Calculated properties

| Formula | Symmetry | Functional | Result | experiment |
|---|---|---|---|---|
| CaScAlSiO₆ | C2, no. 5 | r²SCAN | elastic constant (C46) 4.2 GPa | - |
| Zn₂(BO₃)(OH) | P2₁, no. 4 | r²SCAN | elastic constant (C11) 54.8 GPa; elastic constant (C12) 31.4 GPa; elastic constant (C13) 19.4 GPa; elastic constant (C22) 137 GPa; elastic constant (C23) 10.2 GPa; elastic constant (C33) 43.8 GPa | - |
| Ba₂MgAsP | Cmc2₁, no. 36 | r2SCAN+rVV10 and r2SCAN | elastic constant (C11) 82.8 GPa; elastic constant (C12) 23.0 GPa; elastic constant (C13) 25.7 GPa; elastic constant (C22) 62.7 GPa; elastic constant (C23) 31.9 GPa; elastic constant (C33) 57.1 GPa | - |
| MgGaAlTe₄ | I4̄, no. 82 | r2SCAN+rVV10 and r2SCAN | elastic constant (C11) 47.0 GPa; elastic constant (C12) 20.1 GPa; elastic constant (C13) 27.5 GPa; elastic constant (C33) 46.1 GPa; elastic constant (C44) 26.2 GPa; elastic constant (C66) 21.2 GPa | - |
| PdCrSbO6 | P42nm | r2SCAN+U and PBEsol+U | elastic constant (C11) 258 GPa; elastic constant (C12) 224 GPa; elastic constant (C13) 153 GPa; elastic constant (C33) 480 GPa; elastic constant (C44) 117 GPa; elastic constant (C66) 221 GPa | - |
| LiGaSe2 | Pna21 | r²SCAN | elastic constant (C11) 68.2 GPa; elastic constant (C12) 31.0 GPa; elastic constant (C13) 20.8 GPa; elastic constant (C22) 57.0 GPa; elastic constant (C23) 22.9 GPa; elastic constant (C33) 75.5 GPa | - |
| Na₃VO₃S | R3c, no. 161 | r²SCAN | elastic constant (C11) 59.5 GPa; elastic constant (C12) 29.1 GPa; elastic constant (C13) 28.6 GPa; elastic constant (C33) 64.8 GPa; elastic constant (C44) 24.4 GPa; elastic constant (C14) 5.8 GPa | - |
| Ag₂MgSiTe₄ | I4̄2m, no. 121 | r2SCAN+rVV10 and r2SCAN | elastic constant (C11) 58.6 GPa; elastic constant (C12) 41.8 GPa; elastic constant (C13) 40.2 GPa; elastic constant (C33) 57.0 GPa; elastic constant (C44) 17.8 GPa; elastic constant (C66) 18.8 GPa | - |
| SrCaCuO₃ | Imm2, no. 44 | r2SCAN and HSE06 | elastic constant (C11) 175 GPa; elastic constant (C12) 48.3 GPa; elastic constant (C13) 53.2 GPa; elastic constant (C22) 239 GPa; elastic constant (C23) 103 GPa; elastic constant (C33) 245 GPa | - |
| MgMnTi(PO₄)₃ | Cc, no. 9 | PBEsol+U | elastic constant (C44) 58.7 GPa; elastic constant (C55) 46.1 GPa; elastic constant (C66) 52.1 GPa; elastic constant (C15) 1.3 GPa; elastic constant (C25) 16.3 GPa; elastic constant (C35) 21.4 GPa | - |
| BaLaON | Pca21 | r²SCAN | elastic constant (C11) 98.7 GPa; elastic constant (C12) 79.5 GPa; elastic constant (C13) 61.3 GPa; elastic constant (C22) 95.7 GPa; elastic constant (C23) 58.9 GPa; elastic constant (C33) 58.2 GPa | - |
| K₆CdTe₄ | P6₃mc, no. 186 | r2SCAN+rVV10 and r2SCAN | elastic constant (C11) 33.1 GPa; elastic constant (C12) 15.5 GPa; elastic constant (C13) 12.7 GPa; elastic constant (C33) 13.5 GPa; elastic constant (C44) 8.4 GPa | - |
| Sr₃P₄ | Fdd2, no. 43 | r2SCAN+rVV10 and r2SCAN | elastic constant (C11) 86.4 GPa; elastic constant (C12) 29.3 GPa; elastic constant (C13) 24.0 GPa; elastic constant (C22) 82.5 GPa; elastic constant (C23) 31.3 GPa; elastic constant (C33) 94.4 GPa | - |
| Cu₂In₂Te₃S | C2, no. 5 | r2SCAN+rVV10 and r2SCAN | elastic constant (C44) 31.3 GPa; elastic constant (C55) 20.6 GPa; elastic constant (C66) 32.2 GPa; elastic constant (C15) -8.9 GPa; elastic constant (C25) -0.2 GPa; elastic constant (C35) 8.2 GPa | - |
| SnP₂S₆ | R3, no. 146 | r2SCAN+rVV10 and r2SCAN | elastic constant (C15) 2.5 GPa | - |
| wurtzite cadmium(II) selenide | - | r2SCAN+rVV10 and r2SCAN | elastic constant (C11) 73.5 GPa; elastic constant (C12) 47.3 GPa; elastic constant (C13) 40.3 GPa; elastic constant (C33) 83.3 GPa; elastic constant (C44) 12.1 GPa | C11 = 74.1 GPa (hexagonal, single crystal, 298 K), C12 = 45.2 GPa (hexagonal, point group 6mm, single crystal), C13 = 38.9 GPa (hexagonal, single crystal, 298 K), C33 = 83.6 GPa (hexagonal), C44 = 13.4 GPa |
| VBO4 | I-4 | r²SCAN | elastic constant (C11) 67.9 GPa; elastic constant (C12) -34.9 GPa; elastic constant (C13) 11.8 GPa; elastic constant (C33) 99.6 GPa; elastic constant (C44) 12.9 GPa; elastic constant (C66) 32.8 GPa | - |
| ScVCo₂Sb₂ | Pmn2₁, no. 31 | r²SCAN | elastic constant (C11) 242 GPa; elastic constant (C12) 99.1 GPa; elastic constant (C13) 74.8 GPa; elastic constant (C22) 234 GPa; elastic constant (C23) 76.8 GPa; elastic constant (C33) 264 GPa | - |
| La₃Si₂O₇Cl₃ | P2₁, no. 4 | r²SCAN | elastic constant (C11) 145 GPa; elastic constant (C12) 56.3 GPa; elastic constant (C13) 59.6 GPa; elastic constant (C22) 133 GPa; elastic constant (C23) 53.0 GPa; elastic constant (C33) 155 GPa | - |
| Bi₁₄O₁₆(SeO₄)₅ | C2, no. 5 | r²SCAN | elastic constant (C11) 134 GPa; elastic constant (C12) 52.2 GPa; elastic constant (C13) 56.7 GPa; elastic constant (C22) 127 GPa; elastic constant (C23) 55.0 GPa; elastic constant (C33) 106 GPa | - |
| half-Heusler TiRhBi | - | r²SCAN | elastic constant (C11) 202 GPa; elastic constant (C12) 106 GPa; elastic constant (C44) 44.5 GPa | - |
| BiTeO4 | Cc | r²SCAN | elastic constant (C11) 145 GPa; elastic constant (C12) 33.5 GPa; elastic constant (C13) 81.3 GPa; elastic constant (C22) 110 GPa; elastic constant (C23) 64.8 GPa; elastic constant (C33) 138 GPa | - |
| CuSi₂P₃ | Cc, no. 9 | r²SCAN | elastic constant (C46) -16.6 GPa | - |
| Al₂GeO₄ | Ama2, no. 40 | r²SCAN | elastic constant (C44) 19.4 GPa; elastic constant (C55) 57.2 GPa; elastic constant (C66) 25.1 GPa | - |